Q: What does HSE06 give for MnP-type PdGe (No. 62)?
A: The lattice parameter a is 5.811 Å, the unit cell dimension b is 3.446 Å and the length of lattice vector c is 6.364 Å.
In experiments on it, a = 5.782, b = 3.481, c = 6.259 Å (on the paper's own axes).

Q: What does HSE06 give for Cr<sub>3</sub>Ir (No. 223)?
A: The lattice parameter a is 4.867 Å.
When it is measured, a = 4.685 Å (diffraction).

Q: What does PBE+D3 give for L12 YPd<sub>3</sub>?
A: The lattice parameter a is 4.069 Å.
In experiments on it, a = 4.076 Å (ordered Cu3Au type).

Q: What does LDA give for PbAlO(BO<sub>3</sub>) (No. 62)?
A: The lattice parameter a is 6.804 Å, the unit cell dimension b is 5.693 Å and the length of lattice vector c is 8.025 Å.
Experiment gives PbAlO(BO3) (Pnma) a = 6.921, b = 5.713, c = 8.021 Å (diffraction, on the paper's own axes).

Q: What does optB88-vdW give for CeIr<sub>2</sub> (No. 227)?
A: The lattice parameter a is 7.634 Å.
Experimentally, it has a = 7.571 Å (C15 Cu2Mg type).

Task: estimate the r2SCAN+D3 result for fcc Ag.
Answer: lattice parameter a 4.071 Å
Measurements on it find a = 4.09 Å (fcc, 300 K, derived from recommended density).

Q: What does PBE+D3 give for pyrite-type RuSe<sub>2</sub>?
A: The lattice parameter a is 5.937 Å.
Experimentally, it has a = 5.93 Å (C2 (pyrite type), diffraction).

Task: estimate the PBE0 result for orthorhombic perovskite NdScO<sub>3</sub>.
Answer: lattice parameter a 5.791 Å, unit cell dimension b 8.008 Å and length of lattice vector c 5.570 Å
In experiments on it, a = 5.777, b = 8.007, c = 5.581 Å (diffraction, on the paper's own axes).

Task: estimate the RPBE result for TaCl<sub>3</sub> (No. 12).
Answer: lattice parameter a 6.408 Å, unit cell dimension b 10.057 Å, length of lattice vector c 7.633 Å and β 98.31 °

Q: What does rev-vdW-DF2 give for Fe2P (P-62m)?
A: The lattice parameter a is 5.762 Å and the length of lattice vector c is 3.428 Å.
Measurements on it find a = 5.864, c = 3.46 Å (C22 type, X-ray diffraction).

Task: estimate the r2SCAN+D4 result for EuB<sub>6</sub> (No. 221).
Answer: lattice parameter a 4.140 Å
In the lab, EuB6 (Pm-3m) shows a = 4.179 Å (polycrystal).

Task: estimate the r2SCAN+D4 result for orthorhombic CaZrO<sub>3</sub> (No. 62).
Answer: lattice parameter a 5.760 Å, unit cell dimension b 7.997 Å and length of lattice vector c 5.568 Å
As measured, CaZrO3 (Pnma) has a = 4.02 Å (perovskite, pseudocubic cell, on the paper's own axes).

Q: What does r2SCAN give for fluorite CdF2 (Fm-3m)?
A: The lattice parameter a is 5.388 Å.
Measurements on CdF2 (Fm-3m) find a = 5.388 Å (cubic).

Task: estimate the B3LYP result for NbBr<sub>5</sub> (No. 2) (remark: it relaxed far from the starting structure).
Answer: lattice parameter a 11.124 Å, unit cell dimension b 11.681 Å, length of lattice vector c 14.066 Å, unit-cell parameter α 113.88 °, β 89.30 ° and angle between the a and b axes 116.68 °

Q: What does HSEsol give for SeO<sub>2</sub> (No. 135)?
A: The lattice parameter a is 8.316 Å and the length of lattice vector c is 5.003 Å.
When it is measured, a = 8.35 Å (tetragonal).

Q: What does RPBE give for AgVO<sub>2</sub>(IO<sub>3</sub>)<sub>2</sub> (No. 56) (remark: it relaxed far from the starting structure)?
A: The lattice parameter a is 12.305 Å, the unit cell dimension b is 21.565 Å and the length of lattice vector c is 13.986 Å.

Task: estimate the RPBE result for CeNi<sub>2</sub>Al<sub>3</sub> (No. 191).
Answer: lattice parameter a 5.334 Å and length of lattice vector c 4.077 Å
As measured, CeNi2Al3 (P6/mmm) has a = 5.329, c = 4.052 Å (polycrystal, powder X-ray diffraction).

Task: estimate the OFR2 result for Ti2Ga (P63/mmc).
Answer: lattice parameter a 4.480 Å and length of lattice vector c 5.424 Å
As measured, Ti2Ga (P63/mmc) has a = 4.514 Å (B8_2 (Ni2In type)).

Task: estimate the r2SCAN+D4 result for tetragonal SrC<sub>2</sub> (No. 139).
Answer: lattice parameter a 4.088 Å and length of lattice vector c 6.792 Å
Experimentally, it has a = 4.11, c = 6.68 Å (tetragonal).

Q: What does HSE06 give for Nd<sub>3</sub>Ni<sub>13</sub>B<sub>2</sub> (No. 191)?
A: The lattice parameter a is 4.994 Å and the length of lattice vector c is 11.025 Å.
In experiments on Nd3Ni13B2 (P6/mmm), a = 5.005, c = 10.904 Å (diffraction).

Q: What does PBE0 give for rock-salt EuTe (No. 225)?
A: The lattice parameter a is 6.634 Å.
When it is measured, a = 6.597 Å.

Task: estimate the r2SCAN result for GdAg2 (I4/mmm).
Answer: lattice parameter a 3.744 Å and length of lattice vector c 9.342 Å
Experimentally, it has a = 3.728, c = 9.296 Å (MoSi2 type, X-ray diffraction).

Task: estimate the vdW-DF3-opt2 result for AuCu3-type YPt<sub>3</sub>.
Answer: lattice parameter a 4.094 Å
Measurements on YPt3 (Pm-3m) find a = 4.075 Å (ordered Cu3Au type).

Task: estimate the revTPSS result for chalcopyrite CuInS2 (I-42d).
Answer: lattice parameter a 5.526 Å and length of lattice vector c 11.164 Å
When CuInS2 (I-42d) is measured, a = 5.51 Å (chalcopyrite).

Q: What does RPBE give for α-BaZn<sub>2</sub>As<sub>2</sub> (No. 62)?
A: The lattice parameter a is 10.280 Å, the unit cell dimension b is 4.333 Å and the length of lattice vector c is 11.086 Å.
Experiment gives it a = 10.01, b = 4.246, c = 10.91 Å (diffraction, on the paper's own axes).

Q: What does LAK give for Mo2N (I41/amd)?
A: The lattice parameter a is 4.305 Å and the length of lattice vector c is 7.964 Å.
Experiment gives it a = 4.21, c = 8.06 Å (tetragonal).

Task: estimate the r2SCANh result for LaIn<sub>3</sub> (No. 221).
Answer: lattice parameter a 4.760 Å
In the lab, it shows a = 4.739 Å.

Task: estimate the rVV10 result for tetragonal KO<sub>2</sub>.
Answer: lattice parameter a 3.859 Å and length of lattice vector c 6.633 Å
Measurements on it find a = 4.033, c = 6.699 Å (tetragonal CaC2 type, 298 K).

Q: What does HSEsol give for RhAs<sub>3</sub> (No. 204)?
A: The lattice parameter a is 8.391 Å.
In experiments on it, a = 8.443 Å (skutterudite, 298 K).

Task: estimate the MS2 result for Na<sub>2</sub>Zn<sub>3</sub>(SeO<sub>3</sub>)<sub>4</sub> (No. 15).
Answer: lattice parameter a 12.321 Å, unit cell dimension b 6.687 Å, length of lattice vector c 14.561 Å and β 89.77 °

Task: estimate the vdW-DF3-opt2 result for PdPb<sub>2</sub> (No. 140).
Answer: lattice parameter a 6.948 Å and length of lattice vector c 5.877 Å
As measured, PdPb2 (I4/mcm) has a = 6.849, c = 5.833 Å (CuAl2 type, X-ray diffraction).

Q: What does HSEsol give for layered perovskite Sr<sub>2</sub>Nb<sub>2</sub>O<sub>7</sub> (No. 36)?
A: The lattice parameter a is 3.924 Å, the unit cell dimension b is 26.767 Å and the length of lattice vector c is 5.657 Å.
Measurements on Sr2Nb2O7 (Cmc21) find a = 3.933, b = 26.726, c = 5.683 Å (on the paper's own axes).